DFT results

We ran r2SCAN on MgCa2N (P63/mmc) and found that its volume is 24 Å³ per atom.

We ran HSE06+D3 on GaCaF5 (C2/c) and found that its volume is 14 Å³ per atom.

We ran HSE06 on Al3Li5Si2P2 (P-4m2) and found that its volume is 17 Å³ per atom.

We ran r2SCAN on AuRa3 (Immm) and found that its volume is 60 Å³ per atom.

We ran r2SCAN+rVV10 on Bi2Ba2K4O (I4/mmm) and found that its volume is 34 Å³ per atom.

We ran r2SCAN on Sm3SbO7 (Amm2) and found that its volume is 14 Å³ per atom.

We ran r2SCAN on Pb3GeS4 (P-1) and found that its volume is 26 Å³ per atom.

When NbNaS3 (Pna21) is calculated with r2SCAN+rVV10, the volume is 20 Å³ per atom.

We ran r2SCAN on Ni2BaGe2 (Pnma) and found that its volume is 20 Å³ per atom.

When SnInAu2Li4 (P-4m2) is calculated with r2SCAN, the volume is 17 Å³ per atom.

When GaPdO2 (R-3m) is calculated with r2SCAN+rVV10, the volume is 11 Å³ per atom.

We ran r2SCAN+U on NiSiF6 (R-3) and found that its volume is 11 Å³ per atom.

We ran r2SCAN on SnRb3P3S8 (Cmcm) and found that its volume is 29 Å³ per atom.

We ran r2SCAN on GaIrMn (I-4m2) and found that its volume is 17 Å³ per atom.

We ran r2SCAN on Mg2ScSbO6 (R3) and found that its volume is 11 Å³ per atom.

When AgI (P-6m2) is calculated with r2SCAN+D4, the volume is 37 Å³ per atom. In experiments on AgI (P6mm), the volume is 34.45 Å³/atom (diffraction).